When the nickel tin germanide Ni4Sn5Ge3 (P-43m) (+2.4% uniaxial strain along [001]) is calculated with HSE06 hybrid DFT, the volume is 18.4 Å³ per atom.
We ran HSE06 hybrid DFT on NaZnSH (R-3m) and found that its volume is 16.9 Å³ per atom.
When the magnesium iron oxide MgFe2O3 (C2/m) (at 1.5 GPa) is calculated with r2SCAN meta-GGA (remark: not the ground state), the volume is 9.6 Å³ per atom.
We ran DFT (PBEsol) on PtTe (R3m) and found that its volume is 22.1 Å³ per atom. When PtTe (P63/mmc) is measured, the volume is 19.93 Å³/atom (diffraction).
When SrCu2SiS4 (I-42m) is calculated with HSE06 hybrid DFT, the volume is 20.0 Å³ per atom.
We ran TM on BaYNO (P4/mmm) and found that its volume is 18.0 Å³ per atom.
We ran bond-order (force field) on the cadmium zinc telluride Cd3ZnTe4 (Amm2) and found that its volume is 32.3 Å³ per atom.
We ran MS2 on the niobium oxide NbO (P-6m2) and found that its volume is 11.1 Å³ per atom. Experimentally, NbO (Pm-3m) has a volume of 12.44 Å³/atom (diffraction).
We ran r2SCAN meta-GGA on GeSi6C (R3m) (at 10 GPa) and found that its volume is 16.7 Å³ per atom.
When the barium aluminum tantalum oxide Ba2AlTaO6 (P4/mmm) is calculated with HISS, the volume is 12.7 Å³ per atom.
When Sr3Al2As4 (C2/c) is calculated with MACE-MPA-0 (machine-learned potential), the volume is 27.2 Å³ per atom.
When Sn7S2Se2Te3 (C2/m) is calculated with HSE06 hybrid DFT, the volume is 28.6 Å³ per atom.
We ran rigid-ion Morse (force field) on B1 BaO (+0.5% biaxial strain in the (110) plane) and found that its volume is 20.9 Å³ per atom.
When the Ni-Sn compound NiSn (P6_3/mmc) (-0.75% uniaxial strain along [0001]) is calculated with HSEsol, the volume is 16.3 Å³ per atom. As measured, unstrained NiSn (P63/mmc) has a volume of 18.18 Å³/atom (diffraction).
When Kr (P63/mmc) (at 3 GPa) is calculated with PET-OMat-S+D3(BJ) (machine-learned potential), the volume is 37.9 Å³ per atom.
When Fr2AsOCl4F (I4mm) (-0.8% uniaxial strain along [001]) is calculated with HSE06 hybrid DFT, the volume is 30.8 Å³ per atom.